1. paraelectric SbSI, r2SCAN+rVV10 optimized structure: CAM-B3LYP calculated electronic band gap 4.7 eV [experiment: optical gap 1.95 eV (paraelectric, 300 K, optical absorption edge)]
2. BaIrO3 (space group Pm-3m): PBE0 magnetization M 0.2 μB per atom [experiment: BaIrO3 (9-layer polytype, C2/m): saturation moment per atom 0.006 μB (5 K, magnetisation)]
3. B1 LaSb: LAK heat of formation -1.4 eV/atom [experiment: formation enthalpy -261.1 kJ/mol (300 K, direct-reaction isoperibol calorimetry)]
4. Ca3Cr2Si3O12 (space group Ia-3d): GGA-PBE bulk modulus B 143 GPa [experiment: bulk modulus 162 GPa (300 K, Brillouin scattering)]
5. wolframite-type MgWO4 (space group P2/c): BLYP ε_∞ 4.29
6. spinel ZnCr2S4: revTPSS a 9.971 Å [experiment: a = 9.92 Å (spinel)]
7. IrSn2 (space group Fm-3m): DFT-LDA a 6.303 Å [experiment: a = 6.34 Å (cF12)]
8. cubic Rb2TeI6, r2SCAN+rVV10 optimized structure: mTASK calculated smallest direct gap 2.25 eV
9. jalpaite Ag3CuS2: OFR2 heat of formation -0.1 eV/atom
10. m-HfO2, geometry: r2SCAN: QSGW with the vertex calculated electronic band gap 6.9 eV [experiment: band gap 6.0 eV (monoclinic, approximate)]
11. corundum-type Mg4Nb2O9: r²SCANh heat of formation -3.0 eV/atom [experiment: formation enthalpy -4424 kJ/mol (powder, DSC heat of reaction of MgO with Nb2O5)]
12. B2 ScPd: r²SCAN+D4 heat of formation -0.9 eV/atom [experiment: formation enthalpy -179 kJ/mol]
13. Sr2Si5N8 (space group Pmn21), geometry: r2SCAN: LAK calculated electronic band gap 3.8 eV [experiment: optical gap 4.4 eV (approximate, reflection spectrum)]
14. rhodochrosite (MnCO3) (space group R-3c): optB86b-vdW a 4.776 Å, lattice parameter c 15.460 Å [experiment: a = 4.768, c = 15.635 Å (rhodochrosite, single crystal, X-ray diffraction)]
15. zircon-type YAsO4 (space group I41/amd): rev-vdW-DF2 a 7.080 Å, lattice parameter c 6.325 Å [experiment: a = 7.039, c = 6.272 Å (chernovite, single crystal)]
16. Cu3SbSe4 (space group I-42m): r²SCAN+rVV10 cohesive energy 3.47 eV/atom